| compound | space group | case | method | remark | result | lab value |
|---|---|---|---|---|---|---|
| Ga4NPAs2 | P-4m2, No. 115 | As-site Se (SeAs), 1 in 8 | DFT-PBEsol | - | calculated gap between filled and empty levels 0.000 eV | - |
| In2AsSb | I-42d | - | DFT (LDA) | - | calculated gap between filled and empty levels 0.053 eV | - |
| zinc-blende SiGe | F-43m | Au substituting for Si, 25% Au | LDA (VWN) | - | calculated gap between filled and empty levels 0.000 eV | - |
| Na8SbSe7 | Cm, No. 8 | middle pair | r2SCAN+rVV10 | - | calculated gap between filled and empty levels 0.115 eV | - |
| Na2AuCoO4 | Amm2, No. 38 | neutral Co vacancy (VCo), 32-atom cell | hybrid DFT (HSE06) | not the ground state | calculated gap between filled and empty levels 1.088 eV; net spin moment of the cell 5 μB; largest spin moment on one atom 2.313 μB | - |
| ordered GeSe0.5Te0.5 | R3m, No. 160 | neutral Te vacancy (VTe), 28-atom cell | r2SCAN+rVV10 | - | calculated gap between filled and empty levels 0.054 eV | - |
| Ge3Si2C3 | Fmm2, No. 42 | neutral Si vacancy (VSi), 64-atom cell | DFT-PBEsol | - | calculated gap between filled and empty levels 0.095 eV | - |
| TiMo3Se4Te4 | P3m1, No. 156 | neutral Mo vacancy (VMo) (site 2 of 3), 36-atom cell | SOGGA | - | calculated gap between filled and empty levels 0.000 eV | - |
| CsAcSSe | R3m, No. 160 | neutral H interstitial (H_i), 28-atom cell | DFT-PBEsol | - | calculated gap between filled and empty levels 0.544 eV | - |
| Mo2SnS6 | P3m1, No. 156 | neutral Sn-on-S antisite (SnS) (site 4 of 6), 36-atom cell | TASK | - | calculated gap between filled and empty levels 0.043 eV | - |
| Al5NAs3Sb | Cm, No. 8 | - | hybrid DFT (HSE06) | - | calculated gap between filled and empty levels 0.000 eV | - |
| wurtzite InAs | P63mc | - | MS0 | - | calculated gap between filled and empty levels 0.000 eV | - |
| ordered HgSe0.5Te0.5 | P-4m2, No. 115 | - | hybrid DFT (HSE06) | - | calculated gap between filled and empty levels 0.135 eV | - |
| TlSe-type In0.5Ga0.5Te | I4/mcm, No. 140 | Te-site Ge (GeTe), 1 in 16 | hybrid DFT (HSE06) | - | calculated gap between filled and empty levels 0.074 eV | - |
| ZrSnS2Se2 | Cm | neutral S interstitial, 24-atom cell | DFT-PBEsol | - | calculated gap between filled and empty levels 0.000 eV | - |
| Ba2BiTaO6 | R-3 | Pd substituting for Ta, 1 in 4 | hybrid DFT (HSE06) | - | calculated gap between filled and empty levels 0.000 eV | - |
| MgCdSTe | P3m1 | Sb substituting for Te (site 1 of 3), 1 in 12 | DFT-PBEsol | doubtful: the moment doesn't fit the electron count, so bands are partly filled on this k-mesh | calculated gap between filled and empty levels 0.000 eV | - |
| LiAlTe2 | I-42d | Co substituting for Al, 1 in 10 | hybrid DFT (HSE06) | - | calculated gap between filled and empty levels 1.192 eV; net spin moment of the cell 4 μB; largest spin moment on one atom 2.544 μB | - |
| karrooite (MgTi2O5) | Cmcm | Cu substituting for Ti, 8.33% Cu | PBE0 | - | calculated gap between filled and empty levels 2.384 eV; net spin moment of the cell 1 μB; largest spin moment on one atom 0.732 μB | - |
| TlCuSe | P4/nmm | - | DFT (LDA) | - | calculated gap between filled and empty levels 0.035 eV | - |
| W3MoS2Se4Te2 | P3m1, No. 156 | Se-site As (AsSe) (site 3 of 4), 1 in 12 | rev-vdW-DF2 | - | calculated gap between filled and empty levels 0.000 eV | - |
| triclinic CuWO4 | P-1, No. 2 | - | hybrid DFT (HSE06) | not the ground state | calculated gap between filled and empty levels 2.875 eV; largest spin moment on one atom 0.783 μB | ordered moment 0.67 μB (triclinic cuproscheelite, for Cu) |
| GdAlO3 perovskite | - | Gd-site Dy (DyGd), 25% Dy | hybrid DFT (HSE06) | - | calculated gap between filled and empty levels 6.120 eV; net spin moment of the cell 26 μB; largest spin moment on one atom 6.847 μB | - |
| Fr2Te3 | Cc, No. 9 | Te-site Bi (BiTe) (5-fold site), 1 in 18 | TM | doubtful: a missing or small moment may come from starting with too little spin, or none | calculated gap between filled and empty levels 0.000 eV | - |